Computed values

GaSe (space group Pnnm), (010) face by r²SCAN+rVV10 => surface energy 0.47 J/m²
MgSb₂ (space group I4₁22), temperature: 900, bands: hse06, carriers: electrons, doping: 19 by AMSET without the carriers' screening of phonons (r²SCAN's bands fitted to HSE06's, with spin-orbit coupling) => mobility of electrons at 900 K by AMSET 65 cm²/(V s), mobility of electrons at 900 K by AMSET along the second-best axis 80 cm²/(V s), share of polar phonons in the pure crystal's scattering of electrons at 900 K 77 %, rate at which polar phonons scatter electrons in the pure crystal at 900 K 67.7 per ps, mobility with 10¹⁹ electrons per cm³ at 900 K by AMSET 57 cm²/(V s), conductivity with 10¹⁹ electrons per cm³ at 900 K by AMSET 92 S/cm
Sn₂TeSe (space group P2₁/c), temperature: 300 by r²SCAN+rVV10 => lattice thermal conductivity in its best direction at 300 K by the Boltzmann equation in r2SCAN 1.40 W/(m K), mean lattice thermal conductivity with one isotope of each element at 300 K by the Boltzmann equation in r2SCAN 1.01 W/(m K), share of the heat-carrying phonons' scattering that is by four-phonon collisions at 300 K by the Boltzmann equation in r2SCAN 14.6 %, free path beyond which half of the heat is carried at 300 K by the Boltzmann equation in r2SCAN 11.3 nm, lattice thermal conductivity along a at 300 K by the Boltzmann equation in r2SCAN 1.09 W/(m K), lattice thermal conductivity along b at 300 K by the Boltzmann equation in r2SCAN 0.66 W/(m K)
trirutile Ta₂NiO₆ by r²SCAN+U (remark: without LO-TO splitting) => top optical phonon 886 cm⁻¹
CaRb₄P (space group P-3m1), (0001) face by r2SCAN => surface energy 0.03 J/m²
GaMgLi₂ (space group R-3m), (01-12) face by r2SCAN => work function 2.83 eV
Cs2BiSb (space group P21/c) by r²SCAN+rVV10 => density 5.20 g/cm³, energy above competing phases 2 meV/atom, cohesive energy 2.30 eV/atom
ZnNi₂₀Sc₂B₆ (space group Fm-3m) by r2SCAN => calculated band gap 0.00 eV
Ta₂Lu₃NaRb₄O₁₂ (space group P2₁2₁2) by r²SCANh => volume 16.6 Å³ per atom
VTaO₄ (space group I4₁md) by r²SCAN+U => volume 11.1 Å³ per atom
HfS₂ (space group P6₃/mmc) by HSE06 => calculated band gap 1.03 eV [lab value: HfS2 (P-3m1): band gap = 2.06 eV (an indirect gap, at 20 K, by optical transmittance and thermoreflectance, on a single crystal)]
Be₂ZnTe₃ (space group Cmc2₁) by r2SCAN => shear modulus 35 GPa, Young's modulus 88 GPa
In₂GeTe (space group I-42d), temperature: 300 by Boltzmann equation in r²SCAN+rVV10 => mean lattice thermal conductivity in r2SCAN with dispersion forces at 300 K 5.33 W/(m K), lattice thermal conductivity in its worst direction at 300 K by the Boltzmann equation in r2SCAN 4.84 W/(m K), ratio of the best direction's lattice thermal conductivity to the worst's at 300 K by the Boltzmann equation in r2SCAN 1.15, mean width of the phonons, as a share of their frequency, at 300 K by the Boltzmann equation in r2SCAN 1.04 %, share of the lattice thermal conductivity that is tunnelling between modes at 300 K by the Boltzmann equation in r2SCAN 1.89 %
TiIr2Zn (space group Fm-3m) by r2SCAN => energy of formation -0.80 eV per atom
HgCu₂O₂ (space group P4₁2₁2) by r²SCAN+U => net moment 0.00 μB per atom
Fe₂CsTe₂ (space group Cmmm), (111) face by r2SCAN => surface energy 0.32 J/m²
Ta₃CuO₈ (space group Ibam) by r2SCAN => energy of formation -2.74 eV per atom
LiGaGeSe4 (space group I-4) by r²SCAN+rVV10 => calculated band gap 2.14 eV
PdCuO₂ (space group Pmna), start: r²SCAN by G0W0@r²SCAN => band gap by G0W0 from r2SCAN 1.74 eV, least direct gap within one spin by G0W0 from r2SCAN 1.91 eV, splitting of the conduction edge between the spins by G0W0 from r2SCAN 0.00 eV, splitting of the valence edge between the spins by G0W0 from r2SCAN 0.00 eV
Y2Sc2Zr2BeB11 (space group P-6m2) by r2SCAN => net moment 0.00 μB per atom
Sn₃Mn₁₀Ca₄K₆Sb₇ (space group P4mm) by PBEsol => bulk modulus 30 GPa
LiMgSi3As5 (space group Pna21) by r2SCAN => net moment 0.00 μB per atom
VMg₄O₅ (space group R-3m), temperature: 300 by r²SCAN+U (remark: without scattering by spins) => mean lattice thermal conductivity with one isotope of each element at 300 K by the Boltzmann equation in r2SCAN+U 26.19 W/(m K)
Co₂Cr₃SiN (space group Fd-3m) by PBEsol => volume 10.0 Å³ per atom
NaPd3Hg5 (space group Amm2) by r2SCAN => density 11.15 g/cm³, energy above competing phases 32 meV/atom, cohesive energy 1.96 eV/atom, states at Fermi level 0.31 per eV per atom
FeSbO2F2 (space group C2/c) by HSE06 (remark: without spin-orbit coupling) => complexity factor of the holes in HSE06 2.9, hole mass in HSE06, in the lightest direction 0.75 mₑ, hole mass in HSE06, in the heaviest direction 13.75 mₑ, least vertical distance from the holes' band to the next, near its edge, in HSE06 0.09 eV, assured complexity factor of the holes in HSE06 2.5, assured density-of-states mass of the holes in HSE06 2.62 mₑ
Ti₈Sr₈N₁₅ (space group P-4m2) by r2SCAN => calculated band gap 0.00 eV
HfRbCsO₃ (space group P2₁/m), temperature: 300 by Boltzmann equation in the hybrid HSE06 => mean lattice thermal conductivity in HSE06 at 300 K 1.21 W/(m K), lattice thermal conductivity in its worst direction at 300 K by the Boltzmann equation in HSE06 0.67 W/(m K), ratio of the best direction's lattice thermal conductivity to the worst's at 300 K by the Boltzmann equation in HSE06 3.20, mean width of the phonons, as a share of their frequency, at 300 K by the Boltzmann equation in HSE06 4.70 %, share of the lattice thermal conductivity that is tunnelling between modes at 300 K by the Boltzmann equation in HSE06 17.00 %
TiWSi4 (space group F222) by r2SCAN => volume 13.7 Å³ per atom
Tl2MgNiAl10F36 (space group P-1) by r2SCAN (remark: the magnetic order is undecided) => net moment 0.04 μB per atom
Ga₃Fe₂N₅ (space group Cmc2₁) by r2SCAN => bulk modulus 188 GPa
SnSe (space group R-3m) by HSE06 => net moment 0.00 μB per atom